tetragonal ScAg$_2$ (I4/mmm), (100)-oriented surface, film thickness 5.4 Å by DFT-PBEsol => density of states within about 0.2 eV of the Fermi level 1.064 states/eV per atom
cubic Rh (Fm$\bar{3}$m), (001)-oriented surface, film thickness 11.5 Å by DFT-PBE => surface energy 2.36 J/m²
cassiterite (SnO$_2$), (100)-oriented surface, film thickness 7.3 Å by DFT-r2SCAN => ionization potential 8.31 eV [experimental value: SnO2 (P42/mnm): ionisation energy = 7.9 eV (valence band maximum relative to vacuum)]
orthorhombic Al$_4$As$_3$Sb (Pmm2) by TPSS => calculated widest gap near the Fermi level 0.898 eV, calculated gap between filled and empty levels 0.898 eV
Ge3C (R3m) by DFT-r2SCAN (remark: doubtful: it includes the strain energy of another functional's geometry) => energy of formation 0.57 eV per atom
A15 Nb$_3$Pb (Pm$\bar{3}$n) by DFT-r2SCAN => volume 19.2 Å³ per atom [experimental value: volume = 18.96 Å³/atom (diffraction)]
tetragonal InGa$_3$Sb$_4$ (P$\bar{4}$m2), neutral Sb on the Ga site (SbGa) (site 1 of 2), 32-atom supercell, referenced to the pure elements by MACE-MPA-0 (machine-learned potential) => defect formation energy 1.04 eV
CaSb2 (P21/m), (010) surface, 10.7 Å film by DFT-PBE => surface energy 0.55 J/m²